Calculated properties

crystal  symmetry  system  method  remark  result  lab value
Bi<sub>2</sub>Sn<sub>6</sub>AuCu  No. 5  -  PBEsol  -  volume per atom 25.2 A^3/atom  -
Pd<sub>4</sub>GeTi  No. 187  -  PBE+rVV10L  -  density of states within about 0.2 eV of the Fermi energy 0.734 states/eV per atom  -
Co2PdNiGe4  Pm  on the lattice of Pt2PdNiGe4  PBEsol  -  mean distance to the closest neighbouring atom 2.412 Å; average distance from the Co site to its 10 nearest neighbors 2.650 Å  -
ZrNb2CN2  Immm  on the lattice of TaNb2CN2  SCAN  -  density of states within about 0.2 eV of the Fermi energy 0.375 states/eV per atom  -
Fe<sub>3</sub>CrO<sub>6</sub>  No. 146  -  CHGNet 0.3.0 (machine-learned potential)  -  volume per atom 10.5 A^3/atom  -
CrYBaO<sub>4</sub>  No. 62  -  r²SCAN  -  net magnetization 0.00 μ_B/atom  -
HfRuTi2O8  P2  -  PBEsol  doubtful: the average over energy may be far from the value at the Fermi level itself, and can even change the other way  spin polarization P close to the Fermi level -71.36 %  -
L21 SnFe<sub>2</sub>Ti  -  -  LDA  without LO-TO splitting  maximum zone-center phonon frequency (no LO-TO splitting) 277 cm-1  -
indium monosulfide (InS)  No. 194  -  PBE+D3(BJ)  -  calculated minimum direct band gap 0.810 eV  InS (orthorhombic, Pnnm): smallest direct gap 2.58 eV (single crystal, 10 K, optical absorption)
magnetite (Fe3O4)  Fd-3m  +2.4% biaxial strain in the (001) plane, other dimensions held  PBE  not the ground state; doubtful  net magnetization 1.99 μ_B/atom  unstrained Fe3O4 (spinel, Fd-3m): saturation moment per atom 0.607 μB
ordered Sc<sub>0.5</sub>In<sub>0.5</sub>N  No. 156  -  PET-MAD-S 1.6 (machine-learned potential)  -  lowest optical phonon frequency at Γ (imaginary shown as negative) 129.3 cm-1  -
3R-copper aluminum oxide  -  -  PBE  -  heat of formation -2.08 eV atom⁻¹  -
TiNbMo2O10  P4mm  -  optB88-vdW  doubtful  density of states within about 0.4 eV of the Fermi energy 0.191 states/eV per atom  -
AgLiSe  No. 129  -1% biaxial strain in the (001) plane  PBEsol  doubtful: the k-mesh, or the interpolation on it, may be too coarse  c 6.576 Å; crystal density 6.295 g/cm^3; mean distance to the closest neighbouring atom 2.595 Å; shortest bond length from Ag to its first coordination sphere 2.695 Å; maximum first-shell bond length around silver 3.008 Å; strain component in the direction normal to (001) 0.869 %  -
CdZnSSe  P3m1  -  PBEsol  -  crystal density 5.104 g/cm^3; mean distance to the closest neighbouring atom 2.441 Å; cell length a 4.015 Å; c 6.729 Å; average distance from the Cd site to its 4 nearest neighbors 2.562 Å  -
aluminum antimonide (AlSb)  -  +2.4% biaxial strain in the (111) plane  PBEsol  without LO-TO splitting  maximum zone-center phonon frequency (no LO-TO splitting) 306 cm-1  unstrained AlSb (F-43m): highest zone-centre phonon 319 cm⁻¹ (infrared reststrahlen reflectivity)